| Compound | Space group | Case | Theory | Result | observed |
|---|---|---|---|---|---|
| Hf5Sb3 | P63/mcm | (0001) surface | r2SCAN | surface energy 1.12 J/m² | - |
| W9Se6S11 | C2/m | - | r2SCAN+rVV10 | formation energy -0.72 eV per atom | - |
| InLu2Si2 | P4/mbm | compare: mixture | PBEsol | volume in PBEsol 19.66 Å³ per atom; formation energy in PBEsol -0.661 eV per atom | - |
| SnV4O12 | P-1 | - | HSE06 | computed least direct gap 3.66 eV; computed band gap with spin-orbit coupling 3.65 eV | - |
| CaTa2O6 | P-31m | - | r2SCAN | volume 13.3 Å³ per atom | CaTa2O6 (Pnma): volume = 12.41 Å³/atom (diffraction) |
| TiCoGa5 | P4/mmm | interstitial H | r2SCAN | binding energy of one added H atom -0.89 eV; volume that one added H atom takes up 3.6 Å³; change of the cell's net moment with one H atom added 0.00 μB | - |
| Sn2RuSr | Cmcm | - | r2SCAN | density 7.24 g/cm³; energy above competing phases 59 meV/atom; cohesive energy 4.06 eV/atom; states at Fermi level 0.59 per eV per atom | - |
| OsRu | P-6m2 | - | r2SCAN | shear modulus 243 GPa; Young's modulus 602 GPa | - |
| Nb2Zr2C3As | P63/mmc | - | r2SCAN, harmonic | lowest optical phonon at Γ (negative if imaginary) by r2SCAN 63 cm⁻¹; highest phonon at Γ without the LO shift by r2SCAN 619 cm⁻¹; lowest phonon among the waves that double the cell (negative if imaginary) by r2SCAN 34 cm⁻¹; most imaginary phonon (negative, or 0 if there is none) by r2SCAN 0 cm⁻¹; top of the phonon spectrum by r2SCAN 624 cm⁻¹; mean phonon frequency by r2SCAN 319 cm⁻¹ | - |
| Ni2Te3 | R-3c | - | r2SCAN | formation energy -0.17 eV per atom | - |
| ZnCd2PSCl | Cc | - | r2SCAN | density 4.30 g/cm³; energy above competing phases 55 meV/atom; cohesive energy 2.57 eV/atom | - |
| Ca4Y2WO8F4 | P-1 | - | r2SCAN+rVV10 | shear modulus 59 GPa; Young's modulus 151 GPa | - |